Calculated properties

crystal & symmetry & case & method & remark & average volume per atom [Å³ per atom] & experiment \\
\hline
hexagonal InCl (indium monochloride) & P6$_{3}$/mmc & - & LDA & - & 36.1 & InCl (P213): volume 29.56 Å³/atom (diffraction) \\
orthorhombic Mg$_{2}$GeO$_{4}$ (magnesium orthogermanate) & Imma & - & r²SCAN+D3(BJ) & - & 10.1 & Mg2GeO4 (Fd-3m): volume 10.01 Å³/atom (diffraction) \\
rhombohedral Y$_{4}$CuZn$_{2}$Al & R$\bar{3}$m & - & r²SCAN+D3(BJ) & - & 22.0 & - \\
tetragonal Ca$_{2}$LaY & P4mm & - & HISS & - & 41.0 & - \\
cubic ZrPtGe & F$\bar{4}$3m & - & r²SCAN & - & 19.6 & ZrPtGe (Pnma): volume 16.91 Å³/atom (295 K, diffraction) \\
cubic Co$_{3}$Rh & Pm$\bar{3}$m & - & HSE & - & 12.2 & - \\
cubic MgY$_{2}$Al & Fm$\bar{3}$m & - & rSCAN & - & 24.9 & - \\
orthorhombic RuPt$_{2}$ & Cmcm & - & r²SCAN+SOC & - & 14.7 & - \\
HfZr3Zn2N2 & Cm & - & GGA-PBEsol & - & 15.5 & - \\
tetragonal NaBHfO$_{4}$ & I$\bar{4}$ & - & MACE-MPA-0 (machine-learned potential) & - & 14.0 & - \\
orthorhombic Rh$_{2}$Ni$_{2}$Mg$_{3}$In & Fmmm & - & MS-PBEl & - & 14.7 & - \\
cubic KRbTe & F$\bar{4}$3m & - & PET-OMAD-S (machine-learned potential) & - & 47.2 & - \\
monoclinic Ag$_{2}$HgSnSTe$_{3}$ & Cm & at 4 GPa & PET-OMat-S (machine-learned potential) & - & 29.2 & - \\
orthorhombic LaTaN$_{2}$O & Ima2 & - & GGA-PBEsol & - & 13.0 & - \\
MgBaSi & P4/nmm & - & GGA-PBEsol & doubtful & 27.7 & volume 27.88 Å³/atom (diffraction) \\
orthorhombic Ta$_{3}$Al$_{5}$ & Cmmm & - & MS2 & - & 16.0 & - \\